Calculated properties

Compound & Symmetry & System & Functional & Electron work function [eV] & measured \\
\hline
Cu3Si & Pmmn & (010) surface, ending in CuSi over 2 Cu & DFT (r2SCAN) & 4.5 & - \\
HgEu & Pm3̄m & (110) facet, outermost layer HgEu, subsurface HgEu & DFT (r2SCAN) & 3.0 & - \\
NiMgGe & Pnma & (100) facet, outermost layer 2 Mg, subsurface Ni & DFT (r2SCAN) & 3.4 & - \\
La₅Ge₆ & Cmmm & (001) facet, outermost layer La₂Ge₄, subsurface La₃Ge₂ & DFT (r2SCAN) & 3.5 & - \\
Heusler AlNbRu₂ & - & (100) facet, outermost layer 2 Ru, subsurface NbAl & DFT (r2SCAN) & 4.0 & - \\
L12 AlFe₃ & - & (110) facet, outermost layer 2 Fe, subsurface FeAl & DFT (r2SCAN) & 3.9 & - \\
PrRh2Ge2 & I4/mmm & (001) surface, ending in half a plane of Pr over Ge & DFT (r2SCAN) & 2.3 & - \\
WTa₃ & Immm & (011) facet, outermost layer Ta, subsurface Ta and W & DFT (r2SCAN) & 3.9 & - \\
OsSr₂NaO₆ & P2₁/c & (101̄) facet, outermost layer O, subsurface O and O & DFT (r2SCAN) & 4.3 & - \\
β-FeSi₂ & - & (110) facet, outermost layer Si, subsurface Si and Si & DFT (r2SCAN) & 5.0 & FeSi2 (Cmce): work function = 4.7 eV (film, ultraviolet photoelectron spectroscopy) \\
AlPt₅P & P4/mmm & (100) facet, outermost layer Pt₃P, subsurface Pt₂Al & DFT (r2SCAN) & 5.4 & - \\
Nb₃S₅ & P1 & (100) facet, outermost layer S, subsurface NbS, S, S, Nb and Nb & DFT (r2SCAN) & 5.0 & - \\